First-principles data

Q: What does PET-MAD-S 1.6 (machine-learned potential) give for ordered Ge2.5Si0.5N4 [F-43m]?
A: The Hill-averaged shear modulus G_H is 185.6 GPa, the modulus of elasticity (Hill average) is 448.4 GPa, the C11 is 419.1 GPa, the C12 is 174.4 GPa and the C44 is 245.4 GPa.

Task: estimate the BLYP result for Ga3Al2Sb5 [R3m] (at 6 GPa).
Answer: computed minimum direct band gap 0.292 eV
In experiments on Al0.4Ga0.6Sb (alloy, F-43m), the band gap is 1.16 eV (300 K, cast ingot, p-type 8.6e17 to 2.8e18 cm-3, optical).

Q: What does LDA (VWN) give for ZrSiC2 [R3m]?
A: The computed band gap is 0.93 eV.

Task: estimate the GGA-PBE result for Fe6 Si6 Zr1 [Cmmm] (+0.75% uniaxial strain along [1-100]) (remark: doubtful).
Answer: volume 12.5 Å³/atom

Q: What does WC give for Br2 Cl1 Cs1 Pb1 [P4/mmm]?
A: The lowest zone-centre optic mode frequency (negative when imaginary) is -33.05 cm⁻¹.

Q: What does GGA-PBEsol give for Au1 I6 Rb2 Sb1 [P4/mmm] (remark: doubtful)?
A: The DOS near E_F (about ±0.2 eV) is 0.201 states/eV per atom.

Q: What does PET-OMat-S (machine-learned potential) give for ordered Ge1.5Sn1.5N4 [P-6] (remark: without LO-TO splitting)?
A: The highest optical phonon frequency at Γ is 810 cm⁻¹.

Task: estimate the HSE06@PBE result for Ga4TeSe2S [P3m1].
Answer: computed band gap 1.21 eV

Q: What does vdW-DF give for magnesium metavanadate [C2/m]?
A: The volume is 13.8 Å³/atom.
When it is measured, the volume is 11.28 Å³/atom (diffraction).

Task: estimate the GGA-PBE result for Fe1 La1 Lu2 O6 [Amm2].
Answer: magnetic moment per atom 0.50 Bohr magnetons per atom

Task: estimate the GGA-PBE result for platinum dialuminide [Fm-3m] (on the lattice of PtIn2).
Answer: compression modulus 27 GPa

Q: What does GGA-PBE give for CaCu5-type LaCo5 [P6/mmm] (+1% biaxial strain in the (0001) plane)?
A: The DOS near E_F (about ±0.2 eV) is 1.706 states/eV per atom, the DOS spin polarization near E_F is -81.22 %, the maximum site-projected spin moment is 1.523 Bohr magnetons, the strain energy per atom is 1.393 meV per atom and the mean in-plane stress (negative in compression) is 1.383 GPa.
Measurements on unstrained LaCo5 (P6/mmm) find an ordered moment of 1.76 μB (for Co, 293 K, time-of-flight neutron powder diffraction).

Task: estimate the LDA (VWN) result for Cu1 Ru2 [I4/mcm].
Answer: DOS near E_F (about ±0.2 eV) 1.094 states/eV per atom

Task: estimate the DFT-LDA result for Al2 In1 P3 [P3m1] (on the lattice of InAl2As3).
Answer: C33 117.3 GPa and C44 35.50 GPa

Task: estimate the GGA-PBEsol result for Ga2 N5 Sc2 Y1 [I-4m2].
Answer: computed band gap 1.88 eV

Task: estimate the GLLB-SC result for cubic tricesium antimonide.
Answer: electron band mass 0.46 m₀